{"compound": "C6H14N4O8S2", "space_group": "Cc", "method": "r²SCAN", "r2SCAN-calculated gap in the absence of spin-orbit effects [eV]": 3.82}
{"compound": "Ca3Si9B36C", "space_group": "R3m, rhombohedral", "method": "r²SCAN", "r2SCAN-calculated gap in the absence of spin-orbit effects [eV]": 1.87}
{"compound": "SrMgGe2O6", "space_group": "C2/c, monoclinic", "method": "r²SCAN", "r2SCAN-calculated gap in the absence of spin-orbit effects [eV]": 3.86}
{"compound": "C6H10Cl2N4", "space_group": "P21/c", "method": "r²SCAN", "r2SCAN-calculated gap in the absence of spin-orbit effects [eV]": 1.13}
{"compound": "TlOH", "space_group": "P21", "method": "r²SCAN", "r2SCAN-calculated gap in the absence of spin-orbit effects [eV]": 1.62}
{"compound": "K2UZrO6", "space_group": "Fm-3m", "method": "r²SCAN", "r2SCAN-calculated gap in the absence of spin-orbit effects [eV]": 2.33}
{"compound": "SrCaS2", "space_group": "P6_3/mmc, hexagonal", "method": "r²SCAN", "r2SCAN-calculated gap in the absence of spin-orbit effects [eV]": 2.60}
{"compound": "SrLaAgSe3", "space_group": "Pnma, orthorhombic", "method": "r²SCAN", "r2SCAN-calculated gap in the absence of spin-orbit effects [eV]": 1.97}
{"compound": "CsCF5", "space_group": "Amm2, orthorhombic", "method": "r²SCAN", "r2SCAN-calculated gap in the absence of spin-orbit effects [eV]": 5.13}
{"compound": "RbBiCl4", "space_group": "C2/c, monoclinic", "method": "r²SCAN", "r2SCAN-calculated gap in the absence of spin-orbit effects [eV]": 4.00}
{"compound": "Cd2Zn2SF6", "space_group": "Fd-3m, cubic", "method": "r²SCAN", "r2SCAN-calculated gap in the absence of spin-orbit effects [eV]": 3.65}
{"compound": "Sr3In(BO3)3", "space_group": "R-3, rhombohedral", "method": "r²SCAN", "r2SCAN-calculated gap in the absence of spin-orbit effects [eV]": 4.51}
{"compound": "Mg3TeSe2", "space_group": "Cc, monoclinic", "method": "r²SCAN", "r2SCAN-calculated gap in the absence of spin-orbit effects [eV]": 3.01}
{"compound": "(PCl4)(Cl3)", "space_group": "P-42_1m, tetragonal", "method": "r²SCAN", "r2SCAN-calculated gap in the absence of spin-orbit effects [eV]": 2.90}
{"compound": "NaAl(CN2)2", "space_group": "Pbcn, orthorhombic", "method": "r²SCAN", "r2SCAN-calculated gap in the absence of spin-orbit effects [eV]": 4.14}
{"compound": "Ag2Zr(SeO3)2F2", "space_group": "Cmce", "method": "r²SCAN", "r2SCAN-calculated gap in the absence of spin-orbit effects [eV]": 2.54, "lab value": "band gap = 3.12 eV (powder, 295 K, diffuse reflectance)"}